First-principles data

Formula, Symmetry, Case, Functional, Remark, Result, observed
CsBr2, "C2/m, No. 12", -, DFT-HSE06, without LO-TO splitting, highest-frequency Γ mode without LO–TO splitting 244 cm^-1, -
SnSiO4, "I-4, No. 82", under an applied pressure of 7.5 GPa, DFT-r2SCAN, -, volume per atom 13 Å3/atom, -
TiZnGa2, C2/m, -, SOGGA11, -, volume per atom 16 Å3/atom, -
HgO, "P3221, No. 154", -, r2SCAN+D3(BJ), -, frequency of the lowest Γ-point optical mode (negative values denote imaginary frequencies) 39.67 cm^-1, -
Ga3In2As4Sb, "Cm, No. 8", -, DFT-HSE06, -, formation enthalpy -0.4 eV atom⁻¹, -
Ti2InN, R3m, -, optB88-vdW, -, DOS within ~0.2 eV of E_F 0.603 states/eV per atom; mean magnitude of the group velocity on the Fermi surface 2.484 10⁵ m/s, -
InGaS2, "C2/c, No. 15", -, DFT-HSE06, -, calculated smallest direct gap 1.154 eV, -
InAsO4, "Cmcm, No. 63", -, DFT-PBEsol, -, calculated smallest direct gap 1.754 eV, -
TiNiGe, "Pnma, No. 62", -, SOGGA, -, formation enthalpy -0.8 eV atom⁻¹, -
Mg3Cd3Se5Te, "P3m1, No. 156", -, vdW-DF2, without LO-TO splitting, highest-frequency Γ mode without LO–TO splitting 293 cm^-1, -
Sr2AlNbO6, "Fm-3m, No. 225", -0.8% uniaxial strain parallel to [110], DFT-r2SCAN, -, frequency of the lowest Γ-point optical mode (negative values denote imaginary frequencies) 28.35 cm^-1; average high-frequency dielectric constant 4.238; long-wavelength index of refraction (isotropic average) 2.059, -
MgHgSe2, P-4m2, +3.6% biaxial strain in the (001) plane, DFT-HSE06, -, volume per atom 28 Å3/atom, -
kagome-staircase Ni3V2O8, -, -, MACE-MPA-0 (machine-learned potential), -, highest phonon frequency at q = 0 for the cell used in the calculation 852.0 cm^-1, -
TaPd, "P4/nmm, No. 129", -, HISS, -, volume per atom 16 Å3/atom, -
LaYV2O8, "I-4, No. 82", -1% equibiaxial strain in (100), optB88-vdW, -, calculated smallest direct gap 2.914 eV, -
Bi2Se3, "R-3c, No. 167", -, DFT-HSE06, -, calculated smallest direct gap 1.491 eV, "Bi2Se3 (trigonal layered, R-3m): band gap = 0.2 eV (optical measurement)"
In3AlN4, "P-43m, No. 215", +1% equibiaxial strain in (001), DFT-r2SCAN, -, E(ε) − E(0) 1.406 meV atom⁻¹; mean in-plane stress (negative in compression) 1.674 GPa, -
Mg4CuGa, I422, +3% biaxial strain in the (100) plane, DFT-r2SCAN, -, c 5.329 Å; density 3.310 g cm⁻³; ⟨d_NN⟩ 2.747 Å; shortest bond length from Cu to its first coordination sphere 2.664 Å; longest Cu bond length in the first coordination shell 2.810 Å; strain component in the direction normal to (100) -3.724 %, -
Ba2AlTaO6, "Fm-3m, No. 225", -, vdW-DF-cx, -, orientationally averaged effective hole mass (harmonic average) 1.143 m₀; Hill-averaged shear modulus G_H 113.3 GPa; E_VRH 279.4 GPa; C11 287.7 GPa; C12 118.2 GPa, -
NaLaTe2, "R3m, No. 160", -, DFT-PBEsol, -, Debye temperature derived from elastic moduli 149.2 K, -
Ga2AlSbAs2, "Cm, No. 8", -, DFT-r2SCAN, without LO-TO splitting, highest-frequency Γ mode without LO–TO splitting 353 cm^-1, -
Ba2LaTaO6, "C2/m, No. 12", under an applied pressure of 10 GPa, DFT-r2SCAN, -, volume per atom 15 Å3/atom, -
InAl2AsBi2, "P3m1, No. 156", -, MS1, -, formation enthalpy -0.1 eV atom⁻¹, -
Cd4SnSe5, "I4/mmm, No. 139", +1% uniaxial strain parallel to [110], PET-MAD-S 1.6 (machine-learned potential), -, volume per atom 24 Å3/atom, -